DFT results

At the r2SCAN-L level, Pd5 Si2 (C2/c) shows an electronic DOS in a window of about ±0.4 eV centered on the Fermi energy of 0.325 states/eV per atom.
According to r2SCAN, Cu4 Sc1 Sn1 (F-43m) has a volume of 14.6 Å^3/atom.
At the LDA level, C26H12S8 (P-1) (under an applied pressure of 2 GPa) (remark: doubtful) shows an average electron effective mass of 1.82 m0.
According to PBEsol, Co6 Ta1 Ti5 (Cmmm) (remark: doubtful) has a total magnetic moment per atom of 0.36 μ_B/atom.
According to LDA, L10 CoPt (P4/mmm) (spins parallel) has a volume of 12.6 Å^3/atom. As measured, CoPt (P4/mmm) has a volume of 13.34 Å³/atom (diffraction).
According to PET-OMAD-S (machine-learned potential), As2 Se2 Ti1 Zr1 (C2/m) has a compression modulus of 94 GPa.
At the PET-MAD-S 1.6 (machine-learned potential) level, Mo6 Ta1 (Fmmm) shows a volume of 16.1 Å^3/atom.
According to r2SCAN, In1 Ni4 (Immm) ((010)-layered antiferromagnetic order) has a crystal density of 9.446 g/cm³ and an average nearest-neighbor distance ⟨dNN⟩ of 2.457 angstrom.
At the rev-vdW-DF2 level, Mo3 Se3 Te5 V1 (P3m1) (under an applied pressure of 1.5 GPa) shows a volume of 22.6 Å^3/atom.
At the r2SCAN+D3(BJ) level, Cr2 S3 Se1 (P3m1) ((0001) biaxial strain, ε = -0.5%) shows a cell parameter a of 3.058 angstrom, a lattice parameter c of 12.42 angstrom, a crystal density of 4.608 g/cm³, an average nearest-neighbor distance ⟨dNN⟩ of 2.297 angstrom, a distance from chromium to the closest atom in its first coordination shell of 2.270 angstrom and a largest Cr–ligand distance in the first coordination shell of 2.392 angstrom.
According to HSE06, CuTeBiSe (R3m) has a crystal density of 6.425 g/cm³ and an average nearest-neighbor distance ⟨dNN⟩ of 2.644 angstrom.
According to HISS, Bi3 In3 Se1 Te5 (Cm) has a volume of 34.3 Å^3/atom.